First-principles data

[DFT (r2SCAN)] ordered AgIn0.5Ga0.5SeTe (C2, #5), +3% (001) biaxial strain: min. optical phonon freq. at Γ (imag. as negative) = 21.32 cm-1
[rVV10] 2H-stannic sulfide (P-3m1, #164) (remark: doubtful: two programs disagree under rVV10): mean phonon thermal conductivity κ_ph at a temperature of 300 K = 7.760 W/(m·K), phonon thermal conductivity along the c-axis at room temperature = 2.166 W/(m·K), κ_l,avg (300 K, no isotope scattering) = 7.886 W/(m·K); vs observed: SnS2 (P-3m1): thermal conductivity = 3.45 W/(m K) (nanostructure, 16 nm, in the basal plane, 295 K, microfabricated thermoelectric measurement platform)
[DFT (r2SCAN)] Li4OBr2 (I4/mmm, #139): V/N = 14.9 A^3/atom
[DFT (r2SCAN)] CdHgZn3S5 (R3m) (remark: doubtful: the k-mesh, or the interpolation on it, may be too coarse): phonon thermal conductivity along the c-axis at room temperature = 0.787 W/(m·K)